Simulation summary

We ran TM on rhombohedral BaLaNO (R3m, No. 160) (+1.5% isotropic strain within the (10-10) plane) and found that its E_strain is 3.001 meV atom⁻¹ and its average in-plane stress (tensile positive) is 1.899 GPa.

We ran DFT-LDA on orthorhombic Rb4AuBr3 (Cmmm, No. 65) and found that its heat of formation is -1.50 eV/atom.

When tetragonal Ca6AgAuIn4 (I4/mmm, No. 139) is calculated with HISS, the calculated band gap is 0.00 eV.

When hexagonal WSi2 (P6422) is calculated with SevenNet-0 (machine-learned potential), the volume per atom is 13.7 A^3/atom. Measurements on WSi2 (I4/mmm) find a volume of 13.48 Å³/atom (diffraction).

When rhombohedral NiPd (R-3m, No. 166) is calculated with DFT (PBEsol), the net magnetization is 0.51 Bohr magnetons per atom.

When LaCo2As2 (Fmmm) is calculated with HSE06 hybrid DFT, the density of electronic states g(E) within roughly 0.4 eV on either side of the Fermi level is 0.302 states/eV per atom, the spin polarization P close to the Fermi level is -1.66 % and the maximum local spin moment is 1.891 Bohr magnetons.

We ran r2SCAN meta-GGA on orthorhombic ordered Mg0.75Hg0.25O (Pmmm, No. 47) and found that its electron effective mass m* is 0.26 m₀.

When monoclinic MgHfAsP (P2/m, No. 10) is calculated with optB88-vdW (remark: doubtful: it includes the strain energy of another functional's geometry), the MgHfAs2–MgHfP2 mixing energy (R-3m endmembers as reference) is 11.12 meV atom⁻¹.

We ran HSE06 hybrid DFT on PdSe2F (C2221) (+3% uniaxial strain along [100], other dimensions held) and found that its density of electronic states g(E) within roughly 0.2 eV on either side of the Fermi level is 0.332 states/eV per atom, its E_strain is 3.734 meV atom⁻¹ and its σ (uniaxial, tension positive) is 2.066 GPa.

We ran MS1 on hexagonal LaAlSi (P-6m2, No. 187) and found that its heat of formation is -0.67 eV/atom.

When monoclinic PbSbO2F (P21/m, No. 11) is calculated with MS-PBEl, the electron effective mass m* is 0.95 m₀.

When moganite (SiO2) (C2/c, No. 15) is calculated with DFT (PBEsol) (remark: without LO-TO splitting), the top zone-centre optical mode is 1170 1/cm. Experiment gives SiO2 (rutile (stishovite), P42/mnm) a highest zone-centre phonon of 967 cm⁻¹ (Raman scattering).

We ran DFT (PBEsol) on monoclinic K2LaBiSe4 (P2/m, No. 10) (remark: doubtful: two programs disagree under PBEsol) and found that its electron effective mass m* is 0.34 m₀.

We ran OFR2 on Ti3NbAl4 (Pm) and found that its volume per atom is 16.0 A^3/atom.

When TiSn3C4 (P3m1) is calculated with DFT-LDA, the volume per atom is 14.9 A^3/atom.

We ran PBEsol+DMFT on tetragonal NiAu2Si (I4/mmm, No. 139) and found that its highest long-lived on-site d-electron moment in the paramagnetic (PM) phase is 0.138 Bohr magnetons, its highest instantaneous on-site magnetic moment of the d electrons is 0.972 Bohr magnetons and its quasiparticle mass renormalisation is 1.356.

When NiAs-type SnCu (P63/mmc, No. 194) (+2% isotropic strain within the (0001) plane) is calculated with HSE06 hybrid DFT, the density of electronic states g(E) within roughly 0.2 eV on either side of the Fermi level is 0.270 states/eV per atom, the average band velocity magnitude at EF is 13.36 10⁵ m/s and the average in-plane stress (tensile positive) is 3.386 GPa.

When orthorhombic MgTiZnGa (Pmmm, No. 47) is calculated with PET-OMat-S (machine-learned potential), the bulk modulus B is 83 GPa.

When tetragonal NiPtAl2 (I-4m2, No. 119) is calculated with HSE06 hybrid DFT, the bulk modulus B is 185 GPa.

We ran DFT (PBEsol) on L10 IrMn (+2.25% strain along [001], no Poisson relaxation) and found that its net magnetization is 0.00 Bohr magnetons per atom.

We ran DFT-LDA on hexagonal SrCuSn (P63/mmc, No. 194) and found that its volume per atom is 25.4 A^3/atom.

We ran DFT (PBEsol) on tetragonal BiCuSeO (P4/nmm, No. 129) (-0.75% isotropic strain within the (001) plane) and found that its E_strain is 0.863 meV atom⁻¹ and its average in-plane stress (tensile positive) is -1.104 GPa.

We ran DFT-LDA on orthorhombic Sc2CoPt3Ag2 (Fmmm, No. 69) (remark: doubtful: it includes the strain energy of another functional's geometry) and found that its ScPt2Ag–ScCo2Ag mixing energy (P4/mmm endmembers as reference) is 4.314 meV atom⁻¹.

When hexagonal LaGeAl (P63/mmc, No. 194) is calculated with DFT (PBEsol), the volume per atom is 22.8 A^3/atom. Experiment gives LaGeAl (I41md) a volume of 23.23 Å³/atom (diffraction).